- NaYSe2 [R-3m]: GGA-PBEsol V/N 24.9 Å3/atom
- c-boron phosphide, (111) plane strained biaxially by -3%: PBE+D3(BJ) V/N 11.1 Å3/atom; vs measured: unstrained BP (F-43m): volume 11.68 Å³/atom (diffraction)
- GaTi [Pm-3m, cubic]: MACE-MPA-0 (machine-learned potential) V/N 16.2 Å3/atom
- KTaS3 [Pm-3m]: GGA-PBE V/N 22.8 Å3/atom
- Ti2ZrC3 [P-3m1, trigonal]: PET-MAD-S 1.6 (machine-learned potential) V/N 11.2 Å3/atom
- B1 lead(II) selenide, -3% [001] uniaxial strain: LDA V/N 26.3 Å3/atom; vs measured: unstrained PbSe (Fm-3m): volume 28.71 Å³/atom (diffraction)
- cubic ReO3 [Pm-3m], at 10 GPa: GGA-PBEsol V/N 12.9 Å3/atom; vs measured: ReO3 (Pm-3m) at ambient pressure: volume 13.02 Å³/atom (diffraction)
- Zr [Fm-3m]: MACE-MPA-0 (machine-learned potential) V/N 23.3 Å3/atom; vs measured: Zr (Im-3m): volume 23.72 Å³/atom (diffraction)
- zinc-blende ZnS [F-43m, cubic], (001) plane strained biaxially by -1%: GGA-PBEsol V/N 19.0 Å3/atom; vs measured: unstrained ZnS (F-43m): volume 19.84 Å³/atom (diffraction)
- CuBa2O2I [R-3m, rhombohedral]: PET-OMAD-S (machine-learned potential) V/N 27.1 Å3/atom; vs measured: CuBa2O2I (P21/m): volume 28.10 Å³/atom (diffraction)
- hcp cadmium metal: GGA-PBEsol V/N 20.9 Å3/atom; vs measured: volume 21.59 Å³/atom (diffraction)
- alpha-magnesium hydride: PW91 V/N 10.1 Å3/atom; vs measured: volume 10.27 Å³/atom (diffraction)
- Mo2NbTi [Fm-3m, cubic]: MACE-MPA-0 (machine-learned potential) V/N 16.6 Å3/atom
- cubic aluminium phosphide: GGA-PBEsol V/N 20.4 Å3/atom
- molybdenum: r²SCAN V/N 15.6 Å3/atom; vs measured: volume 15.58 Å³/atom (diffraction)
- zinc-blende BeS [F-43m], -3% uniaxial strain along [111]: MS2 V/N 13.9 Å3/atom
- tetragonal platinum monosulfide: r²SCAN V/N 18.7 Å3/atom; vs measured: volume 18.36 Å³/atom (diffraction)
- FeSi-type AlPt: EAM (force field) V/N 15.3 Å3/atom
- RhNaRb2F6 [Fm-3m, cubic]: GGA-PBEsol V/N 15.3 Å3/atom; vs measured: volume 15.31 Å³/atom (diffraction)
- frankdicksonite (barium fluoride), +3% [110] uniaxial strain: PET-OMAD-S (machine-learned potential) V/N 19.7 Å3/atom; vs measured: unstrained BaF2 (Fm-3m): volume 19.86 Å³/atom (diffraction)
- AlInScN3 [P3m1, trigonal]: LDA V/N 10.5 Å3/atom
- titanium orthosilicate [F-43m, cubic]: LAK (remark: doubtful: the cell's symmetry or starting geometry may have kept it from a lower structure) V/N 20.7 Å3/atom
- BN [F-43m], +3% biaxial strain in the (001) plane: GFN1-xTB (tight binding) V/N 6.1 Å3/atom; vs measured: unstrained BN (F-43m): volume 5.91 Å³/atom (diffraction)
- WTaN2 [P3m1]: PET-OMAD-S (machine-learned potential) V/N 12.2 Å3/atom
- antiperovskite Sc3InC [Pm-3m]: GGA-PBEsol V/N 18.3 Å3/atom
- GaScN2 [R-3m, rhombohedral], (0001) plane strained biaxially by +0.5%: GGA-PBE V/N 10.7 Å3/atom
- TlSe-type thallium indium diselenide: PET-MAD-S 1.6 (machine-learned potential) V/N 28.9 Å3/atom; vs measured: volume 27.77 Å³/atom (diffraction)
- AlScN2 [P3m1, trigonal]: LDA V/N 11.9 Å3/atom
- SnSi2 [P3m1, trigonal]: GFN1-xTB (tight binding) V/N 25.2 Å3/atom
- Zn4Li4P3N [P-43m, cubic]: GGA-PBEsol V/N 13.9 Å3/atom
- CsCl-type cobalt aluminide: PET-MAD-S 1.6 (machine-learned potential) V/N 11.2 Å3/atom
- Ca2Ge [Fm-3m]: GGA-PBEsol V/N 30.0 Å3/atom; vs measured: Ca2Ge (P63mc): volume 31.39 Å³/atom (diffraction)